First-principles data

DFT (PBEsol) predicts that GeSi2N4 [No. 6] has an average distance d_avg from Ge to the 4 nearest atoms of 1.824 Å.

WC predicts that a neutral Li interstitial in Pb2STe [R-3m] (28-atom cell, from the pure elements) (remark: doubtful: it includes the strain energy of another functional's geometry) has a formation energy E_f of -0.34 eV.

DFT (PBEsol) gives ZnNaP (100) [No. 129] (8.0 Å film) a valence band maximum below the vacuum level of 3.63 eV.

DFT (PBE) gives hcp Ag (0001) (12.0 Å film) an electronic density of states near the Fermi level (within about 0.2 eV) of 0.294 states/eV per atom.

DFT (PBEsol) gives SnTi3O8 [No. 156] (remark: doubtful: the cell and its end members may not have kept one structure) a TiO2–SnO2 mixing energy (P63/mmc endmembers as reference) of -15.03 meV per atom.

DFT (PBEsol) predicts that an indium dopant on a tin site in SnSrS3 [No. 62] (25% In) (remark: doubtful) has a net spin magnetisation per cell of 0.467 μ_B and a largest atomic spin magnetic moment of 0.112 μ_B.

HSE06@PBE predicts that ordered PbS0.5Se0.5 (11-20) [No. 160] (6.3 Å film) has a calculated bandgap of 0.86 eV. As measured, bulk PbS0.5Se0.5 (alloy, Fm-3m) has a band gap of 0.33 eV (300 K).

PET-OMat-S (machine-learned potential) gives Sn3PbSeS3 [P4/mmm] (remark: doubtful: the cell and its end members may not have kept one structure) a Sn3PbSe4–Sn3PbS4 mixing energy (Pm-3m endmembers as reference) of 12.95 meV per atom.

optB86b-vdW+U gives the neutral tellurium self-interstitial in MnCdTe2 [No. 8] (32-atom cell) a net spin magnetisation per cell of 0.002 μ_B and a largest atomic spin magnetic moment of 4.489 μ_B.

DFT (PBE) predicts that Bi8PdPt3 [No. 148] has a mean atomic volume of 26.6 Å^3/atom.

rev-vdW-DF2 gives NiFeB2 (010) [No. 11] (6.0 Å film) (remark: doubtful) an electronic density of states near the Fermi level (within about 0.2 eV) of 0.480 states/eV per atom.

DFT (PBE) predicts that Al8GeP7 [P-4m2] (far pair) has a shortest Ge–Ge distance of 5.647 Å.

rVV10 predicts that CuPt-ordered In0.5Al0.5P (11-20) (16.2 Å film) (remark: doubtful: it includes the strain energy of another functional's geometry) has a surface formation energy of 0.85 J m⁻².

HSE06@PBE gives ordered Ge0.8Si0.2 (001) [No. 12] (11.0 Å film, hydrogen-capped) a calculated bandgap of 1.83 eV. Experimentally, bulk Ge0.8Si0.2 (diamond, random alloy, Fd-3m) has a band gap of 0.85 eV (300 K).

MACE-MPA-0 (machine-learned potential) predicts that a neutral O vacancy in CuO [P42/mmc] (32-atom cell, O-rich) has a formation energy E_f of 2.10 eV.

DFT (PBEsol) gives Cs2S3 (100) [No. 36] (11.4 Å film) a surface formation energy of 0.19 J m⁻².

MACE-MPA-0 (machine-learned potential) gives RuCoSi4 [No. 123] a mean atomic volume of 13.9 Å^3/atom.

r2SCAN meta-GGA gives the neutral hydrogen interstitial in Ti2CN [No. 59] (32-atom cell) an electronic density of states near the Fermi level (within about 0.4 eV) of 0.290 states/eV per atom.

vdW-DF-C09 gives a 2D sheet of TiOBr [No. 59] (2 layers) an electron work function of 4.67 eV.

r2SCAN meta-GGA predicts that Sn2CuCo (10-10) [No. 164] (6.9 Å film) has an electron work function of 4.38 eV.

rSCAN gives C substituting for N in In3NPAs [P3m1] (1 in 4) an electronic density of states near the Fermi level (within about 0.4 eV) of 0.138 states/eV per atom.

BLYP+D3 predicts that the (11-20) surface of CaZnO2 [R-3m] (4.8 Å film) has a calculated bandgap of 0.99 eV.

PBE+D3(BJ) predicts that BiSb3Se3Te3 [No. 8] has a lattice constant a of 19.61 Å, a lattice parameter b of 4.178 Å, a c-axis lattice parameter of 7.234 Å, a crystal density of 6.745 g cm⁻³, an average nearest-neighbour interatomic distance of 2.929 Å and a conventional-cell β of 97.31 degrees.

DFT (PBEsol) gives a silicon dopant on a gallium site (site 2 of 3) in ordered PtAl0.25Ga1.75 [No. 215] (1 in 28) (remark: doubtful) an electronic density of states near the Fermi level (within about 0.4 eV) of 0.337 states/eV per atom.

DFT (PBE) gives the (0001) surface of hexagonal diamond Si [P63/mmc] (15.8 Å film, hydrogen-capped) a valence band maximum below the vacuum level of 4.53 eV.

DFT (PBEsol) predicts that a neutral phosphorus-on-arsenic antisite defect (site 2 of 5) in AlIn5PAs5 [No. 1] (24-atom cell) has a calculated electronic gap between occupied and empty levels of 0.072 eV.

EAM (force field) predicts that Ag2Ni5 (100) [No. 12] (5.1 Å film) has a surface formation energy of 1.37 J m⁻².

DFT-LDA gives a silicon dopant on an aluminum site in AlInO3 [No. 161] (1 in 8) a lattice constant a of 5.119 Å, a c-axis lattice parameter of 13.11 Å, an average nearest-neighbor distance at the 6-coordinate dopant site of 1.821 Å and a relative change in volume per atom of -0.417 %.

rSCAN gives a (10-10) slab of cadmoselite (CdSe) (3.7 Å film) (remark: doubtful: it includes the strain energy of another functional's geometry) a surface formation energy of 0.27 J m⁻².

r2SCAN meta-GGA predicts that a neutral zirconium vacancy (6-fold site) in ordered Zr1.5Hf1.5N4 [No. 44] (28-atom cell) (remark: doubtful) has a net spin magnetisation per cell of 3.989 μ_B.

DFT (PBEsol) predicts that a neutral mercury vacancy (site 2 of 3) in Zn3Hg5CdMg3S12 [No. 157] (24-atom cell) (remark: doubtful: the moment doesn't fit the electron count, so bands are partly filled on this k-mesh) has a net spin magnetisation per cell of 1.385 μ_B and a largest atomic spin magnetic moment of 0.179 μ_B.

MACE-MPA-0 (machine-learned potential) predicts that the (010) surface of B33 ZrNi [Cmcm] (19.7 Å film) has a surface formation energy of 1.45 J m⁻².